[rev-vdW-DF2] trigonal Pd3TeS3Se2 (P3m1, #156): formation energy = -0.31 eV/atom
[MS1] rhombohedral Zr5Al2B3 (R-3m, #166) (remark: doubtful: it includes the strain energy of another functional's geometry): formation energy = -0.39 eV/atom
[r2SCAN+D3(BJ)] orthorhombic BiNS2F6 (Cmmm, #65): formation energy = -1.35 eV/atom
[SevenNet-0 (machine-learned potential)] trigonal PbLa2Se3 (P-3m1, #164): formation energy = -1.53 eV/atom
[HSE06] monoclinic WSnTe4 (Cm, #8) (remark: doubtful: it includes the strain energy of another functional's geometry): formation energy = 0.14 eV/atom
[r²SCAN] tetragonal Pb2TcO4 (I4/mmm, #139): formation energy = -1.33 eV/atom
[RPA@r2SCAN] orthorhombic Mg2NiO4 (Cmmm, #65): formation energy = -2.13 eV/atom
[HSE06] Y2WMoSi2C (Cm) (remark: doubtful: it includes the strain energy of another functional's geometry): formation energy = -0.65 eV/atom
[OFR2] orthorhombic La3Pd4Cu4 (Immm, #71): formation energy = -0.51 eV/atom
[r²SCAN] cubic MgPd2Ag (Fm-3m, #225): formation energy = -0.44 eV/atom
[PBEsol] TaAu3 (Pmmn): formation energy = -0.07 eV/atom
[vdW-DF3-opt1] Mo3Pt5 (P4/mmm): formation energy = -0.34 eV/atom
[OFR2] tetragonal Ba3LaAu4 (P4/mmm, #123) (remark: doubtful: it includes the strain energy of another functional's geometry): formation energy = -0.72 eV/atom
[PBEsol] orthorhombic WCoNi6 (Fmmm, #69): formation energy = -0.04 eV/atom
[RPA@r2SCAN] HfVO4 (I-4m2): formation energy = -2.99 eV/atom
[HSE06] trigonal Be3Mg3SeTe5 (P3m1, #156): formation energy = -0.76 eV/atom
[r²SCAN] tetragonal Ca3Y (P4/mmm, #123): formation energy = 0.09 eV/atom
[optPBE-vdW] rhombohedral Nb8Te3 (R-3m, #166): formation energy = 0.21 eV/atom
[r²SCAN] tetragonal Ti3TaRu3Co (P4mm, #99): formation energy = -0.66 eV/atom
[SevenNet-0 (machine-learned potential)] orthorhombic LuIn2Ga2N5 (Immm, #71): formation energy = -0.28 eV/atom
[r2SCAN+rVV10] trigonal Sb2NaTe4 (P3m1, #156): formation energy = -0.13 eV/atom
[RPA@r2SCAN] trigonal Ti2Nb3MoC4 (P3m1, #156) (remark: doubtful: it includes the strain energy of another functional's geometry): formation energy = -0.38 eV/atom
[SCAN] cubic FeCo2Pb (Fm-3m, #225) (remark: doubtful: it includes the strain energy of another functional's geometry): formation energy = 0.23 eV/atom
[MACE-MPA-0+D3(BJ) (machine-learned potential)] orthorhombic NaTaO3 (Cmcm, #63): formation energy = -2.86 eV/atom [expt.: NaTaO3 (orthorhombic perovskite, Pnma): formation enthalpy -1378 kJ/mol, or -2.856 eV/atom (powder, 298 K, oxide melt solution calorimetry with thermochemical cycle)]
[PET-OMat-S (machine-learned potential)] orthorhombic MnFe5Co6 (Cmmm, #65): formation energy = 0.05 eV/atom
[PET-OMat-S (machine-learned potential)] triclinic Ta9S8 (P1, #1): formation energy = -0.74 eV/atom
[PBEsol] cubic Ru2CoSi (F-43m, #216): formation energy = 0.01 eV/atom
[r²SCAN] tetragonal MnCu2Sn (I4/mmm, #139) (remark: not the ground state; doubtful: it includes the strain energy of another functional's geometry): formation energy = 0.04 eV/atom
[LDA] triclinic C3H5NSe2 (P-1, #2) (remark: doubtful: it includes the strain energy of another functional's geometry): formation energy = -0.06 eV/atom
[AM05] CsBe2I5 (C2) (remark: doubtful: it includes the strain energy of another functional's geometry): formation energy = -0.90 eV/atom
[r²SCAN] rhombohedral Sn2Ge11Si (R3m, #160): formation energy = 0.07 eV/atom
[RPA@PBEsol] MoPt2-type VPt2 (remark: doubtful: it includes the strain energy of another functional's geometry): formation energy = -0.59 eV/atom [expt.: formation enthalpy -111.6 kJ/mol (direct synthesis calorimetry at 1473 K)]